Computed values

Calculations on ScInZn4O7 (space group P6_3/mmc, no. 194) with PBEsol yield a computed smallest direct gap of 1.301 eV.
Calculations on HfNiGe2 (space group Pmn21) (-2.4% uniaxial strain along [001]) with PBE yield a density of states within about 0.2 eV of the Fermi level of 0.373 states/eV per atom.
With SevenNet-l3i5 (machine-learned potential), we obtain for CoCu2Al (space group Cmmm) (remark: without LO-TO splitting) a highest zone-center phonon frequency of 368 cm-1.
Calculations on PbCdCa (space group P-62m, no. 189) (keeping the CaCdSn lattice) with revPBE yield a density of states within about 0.2 eV of the Fermi level of 0.157 states/eV per atom.
With r2SCAN, we obtain for SnSi2 (space group I-4m2) a volume of 25 Å³/atom.
Calculations on InAuLa (space group P-62m, no. 189) with PBE yield a density of 9.633 g/cm³, a mean distance to the nearest neighbour of 3.038 Å, a lattice constant a of 7.903 Å, a lattice constant c of 4.309 Å and a mean distance from the Au site to its 9 nearest neighbours of 3.111 Å. Experimentally, it has a = 7.727, c = 4.315 Å (Fe2P type, X-ray powder diffraction).
With PBEsol, we obtain for NiPd3 (space group Pm-3m) an elastic constant C12 of 176.6 GPa, an elastic constant C44 of 96.46 GPa, a largest spin moment on one atom of 0.795 μB, a Poisson's ratio (Hill average) of 0.347, a longitudinal speed of sound in a polycrystal of 5.090 km/s and a transverse speed of sound in a polycrystal of 2.461 km/s.
Calculations on Ir3RuO8 (space group R-3, no. 148) with vdW-DF2 (remark: doubtful: the average over energy may be far from the value at the Fermi level itself, and can even change the other way) yield a density of states within about 0.4 eV of the Fermi level of 0.659 states/eV per atom.
Calculations on ZnMgSiO4 (space group C2/m, no. 12) (under uniaxial strain of -3% in the [010] direction, other dimensions fixed) with HSE06@PBE yield a computed smallest direct gap of 5.554 eV.
With PBEsol, we obtain for CoRu3 (space group R-3m, no. 166) (keeping the Ru3Rh lattice) a resistivity times mean free path, ρλ (in the basal plane) of 4.089 10⁻¹⁶ Ω m² and a resistivity times mean free path, ρλ (along c) of 5.782 10⁻¹⁶ Ω m².
With GW (G0W0 from PBEsol), we obtain for ZrSiO4 (space group P-4m2) a computed band gap of 3.6 eV. Experiment gives ZrSiO4 (I41/amd) a band gap of 7.1 eV (estimate from synchrotron-excited luminescence spectra).
With r2SCAN, we obtain for PtPd3Ge2Si2 (space group Pm, no. 6) a density of states at the Fermi level of 0.219 states/eV per atom.
Calculations on SnSi11 (space group Cm) (+1.5% biaxial strain in the (001) plane) with PBEsol yield a longest distance from Sn to its first shell of neighbours of 2.567 Å and a strain normal to the (001) plane of -1.131 %.
Calculations on Al2GaNP2 (space group I-4m2, no. 119) with r2SCAN yield a hole mass (harmonic mean over directions) of 0.312 m_e.
Calculations on Ga2In2SSe3 (space group P3m1, no. 156) (uniaxial [1-100] strain of +1%) with HSE06@PBE yield a computed band gap of 0.9 eV.
Calculations on WSTe (space group R3m, no. 160) with LDA (remark: doubtful: it includes the strain energy of another functional's geometry) yield a formation energy of -0.5 eV/atom.
With PBE+U, we obtain for WFe6Ca4O16 (space group Fmm2, no. 42) a lattice constant a of 13.88 Å, a lattice constant b of 13.88 Å and a lattice constant c of 9.846 Å.
With PET-OMat-S (machine-learned potential), we obtain for Ni9PtCo2 (space group P4/mmm, no. 123) a formation energy of 0.0 eV/atom.
With LDA, we obtain for Al7Pb (space group R-3m, no. 166) a density of states at the Fermi level of 0.380 states/eV per atom.
Calculations on NaCl-type rubidium bromide (under an applied pressure of 1 GPa) with r2SCAN yield a hole mass (harmonic mean over directions) of 1.389 m_e and a melting point of 1070 K. In experiments on RbBr (Fm-3m) at ambient pressure, the melting point is 683 °C.
With PBE, we obtain for GeZr4O10 (space group I4/mmm, no. 139) (under an applied pressure of 16 GPa) a computed smallest direct gap of 0.846 eV.
With PET-OMat-S (machine-learned potential), we obtain for palladium diarsenide (space group C2/c, no. 15) a volume of 21 Å³/atom. Experiment gives PdAs2 (Pa-3) a volume of 17.87 Å³/atom (diffraction).
With PBEsol, we obtain for BaPCl (space group Cc, no. 9) (biaxially strained by -3% in the (001) plane, cell otherwise fixed) a computed band gap of 0.5 eV.
With PBEsol, we obtain for Co3NiSi8 (space group Cmmm, no. 65) a volume of 13 Å³/atom.
Calculations on ordered SrGa1.5Al2.5 (space group P2, no. 3) (under an applied pressure of 3 GPa) with PBEsol yield a longest distance from Sr to its first shell of neighbours of 3.530 Å and a change in volume of -4.589 %.
Calculations on ordered NbAs0.25P0.75 (space group C2, no. 5) (sheared by +3% between the [001] and [010] axes) with PBEsol (remark: doubtful) yield a density of states within about 0.2 eV of the Fermi level of 0.122 states/eV per atom.
Calculations on monoclinic hafnium dioxide (space group P2_1/c, no. 14) (biaxially strained by -1.5% in the (100) plane, cell otherwise fixed) with LDA (VWN) (remark: doubtful) yield a hole mass (harmonic mean over directions) of 2.546 m_e.
Calculations on AlGaInAs3 (space group P3m1, no. 156) with PBE yield a density of 4.717 g/cm³, a mean distance to the nearest neighbour of 2.512 Å, a lattice constant a of 4.166 Å, a lattice constant c of 10.22 Å and a mean distance from the As site to its 4 nearest neighbours of 2.554 Å.
Calculations on ordered ZnS0.5Se0.5 (space group P3m1, no. 156) (under uniaxial strain of +2% in the [11-20] direction, other dimensions fixed) with SevenNet-0 (machine-learned potential) yield a lowest optical phonon at the zone centre (negative if imaginary) of 68.05 cm⁻¹.
With PBEsol, we obtain for ZnCdMg2O4 (space group Pmm2, no. 25) a volume of 10 Å³/atom.
Calculations on scandium orthotantalate (space group I-4m2, no. 119) with PBE0 yield a computed smallest direct gap of 5.226 eV.
With PBE, we obtain for CdLi2SiTe4 (space group I-4, no. 82) a computed band gap of 1.7 eV.